DFT results

formula  symmetry  case  theory  remark  result  lab value
Y2O3  Ia-3  temperature: 300, grain: 20  Boltzmann equation in PET-MAD, on a structure that the potential relaxed and DFT didn't  -  mean LTC at 300 K (phonon Boltzmann equation, machine-learned force field) 12.30 W/(m K); phonon thermal conductivity in the direction of highest conductivity at 300 K from Boltzmann transport calculations with an ML potential 12.30 W/(m K); lattice contribution to the thermal conductivity at 300 K, minimized over direction (Boltzmann equation, ML interatomic potential) 12.3 W/(m K); highest-to-lowest directional ratio of lattice thermal conductivity κl at 300 K obtained by solving the BTE with a machine learning potential (MLP) 1.00; average isotopically pure lattice thermal conductivity at 300 K (BTE, machine-learning potential) 12.30 W/(m K); mean ratio of phonon linewidth to phonon frequency at 300 K from the Boltzmann equation with MLIP force constants 1.4 %  thermal conductivity = 14.8 W/(m K) (polycrystal, 99.99% dense, 295 K, laser flash)
CsGeF3  #11  -  r2SCAN  -  static dielectric constant 5  -
Mg2SiO4  Fd-3m  -  r2SCAN  -  me* 0.41 mₑ  -
In2Te  P-3m1  -  PBEsol  -  clean-limit coherence length 761 nm; λ⟨ω²⟩ 43 meV²; superconducting gap anisotropy on the Fermi surface 27 %; intrinsic London penetration depth 49 nm; logarithmic average phonon frequency ω_log 6.6 meV  -
ThMn2Si2  #139  -  r2SCAN  -  rms Fermi velocity 3.32 10⁵ m/s; difference in squared plasma frequency (majority spin minus minority spin) 0.0 eV²  -
Zr2N2ICl  R-3m  -  r2SCAN+rVV10, averaged at 300 K  -  mean hole effective mass mh* 0.74 mₑ  -
CsGe2SiP3  Pmc21  -  r2SCAN, of the electrons alone, at long wavelengths  -  Δn 0.663; refractive index 2.635  -
PbSnI4  #12  -  a calculation of effective masses (r2SCAN on HSE06+D3's structure, without spin-orbit coupling)  -  mean hole effective mass mh* 0.86 mₑ; conduction-band density of states effective mass 0.50 mₑ; electron effective mass in the lightest direction 0.27 mₑ; maximum directional electron effective mass 2.15 mₑ; splitting between the lowest and next conduction bands at the conduction band minimum 0.42 eV; hole DOS mass 1.03 mₑ  -
CaCoGeH  #129  -  r2SCAN  -  atomic volume 15 A^3/atom  -
DyOCl  #166  -  r2SCAN+rVV10  4f moments left out  total magnetic moment per atom 0.0 μB/atom  DyOCl (tetragonal PbFCl-type, P4/nmm): saturation moment per atom = 3.067 μB (single crystal, in a saturating field, along a, 2 K, magnetometry)
RbAlCl4  #70  -  time-dependent LDA  -  energy of the dominant peak in the electron energy-loss spectrum from time-dependent DFT 21.1 eV  -
TlInCl2  #51  -  r2SCAN+rVV10  -  highest hole effective mass in any crystal direction 2.23 mₑ; splitting between the top two valence bands at the VBM 1.47 eV; minimum CB to CB+1 separation ΔE_min around the CBM 0.08 eV; smallest separation ΔE_min to the next band for near-edge hole states 1.42 eV; average in-plane hole effective mass 0.26 mₑ  -
CaInAlS4  #82  -  r2SCAN  -  optical dielectric constant 4.90; minimum optical phonon frequency at q = 0 88 cm-1; top of the phonon spectrum at Γ with the LO–TO correction applied 488 cm-1; mean wavenumber of the polar vibrational modes 121 cm-1  -
TlSiP  #164  -  optB86b-vdW  -  atomic volume 23 A^3/atom  -
Cs2Li2ZrPo4  #12  -  r2SCAN  -  D_calc 6.11 g/cm3; E_hull (compound itself excluded from the hull) 13 meV per atom; atomisation energy per atom 3.12 eV per atom  -
SiClF2  #2  -  r2SCAN+rVV10 with independent particles and HSE06's gap, at 589 nm  -  refractive-index anisotropy Δn at 589 nm (when below the direct energy gap) 0.206; index of refraction at λ = 589 nm (if hν is below the direct bandgap) 1.70  -